Computed values

RPBE gives Y$_3$Fe$_2$Al$_3$O$_{12}$ garnet (compare: mixture) a V$_0$ (RPBE) of 11.91 Å³/atom, an energy of formation E$_f$ at the RPBE level of -2.617 eV atom⁻¹ and a highest RPBE on-site magnetic moment of 3.88 μB.
r2SCAN+U+rVV10 predicts that CuNiBr$_4$ in No. 4 has a cell volume per atom of 23.9 Å³/atom.
r2SCAN predicts that Y$_2$MnFeO$_6$ in No. 14 has a largest atomic magnetic moment of 3.81 μB, a magnetisation μ$_{0M}$ of 0.00 T and a FM stabilisation energy against the most favourable competing order of -105 meV per magnetic atom.
r2SCAN+rVV10 gives MgMnTe$_2$ in No. 33 a maximal altermagnetic spin-splitting energy of 0.07 eV, an average altermagnetic spin splitting of 0.007 eV and an energy of the lowest non-altermagnetic order relative to the lowest altermagnetic order of 12.1 meV per magnetic atom.
r2SCAN gives NaMnF4 in P21/c a cell volume per atom of 12.9 Å³/atom. Measurements on NaMnF4 (P21/c) find a volume of 12.81 Å³/atom (diffraction).
r2SCAN gives LiGaO2 in P3121 a ΔE$_f$ of -2.11 eV atom⁻¹.
r2SCAN+rVV10 predicts that ScBeCH in No. 187 has a density of 3.51 g/cm³, an energy relative to the most stable decomposition products of 35 meV/atom, a cohesive energy of 5.09 eV atom⁻¹ and an electronic DOS g(E$_F$) of 0.01 per eV per atom.
PBE gives cubic perovskite BaMoO3 in Pm-3m a cell volume per atom of 13.4 Å³/atom.
RPBE gives NaLiB2O4 in P21/c (compare: mixture) a V$_0$ (RPBE) of 12.18 Å³/atom and an energy of formation E$_f$ at the RPBE level of -2.193 eV atom⁻¹.
r2SCAN linear response predicts that BaNi$_2$F$_6$ in No. 225 (transition: Néel) has a mean-field Néel temperature T_N from linear-response theory of 413 K, a Curie-Weiss temperature from linear response of -421 K, a spin-wave bandwidth (linear response) of 114 meV and a spin-wave speed c from linear-response exchange parameters of 39.9 km s⁻¹.
r2SCAN+rVV10 gives Rb2HgSe2 in Ibam a ΔE$_f$ of -0.99 eV atom⁻¹.
PBE predicts that NaSb in No. 14 has a density of 3.94 g/cm³, an energy relative to the most stable decomposition products of -20 meV/atom and a cohesive energy of 2.22 eV atom⁻¹. In the lab, it shows a density of 4.03 g/cm³ (X-ray).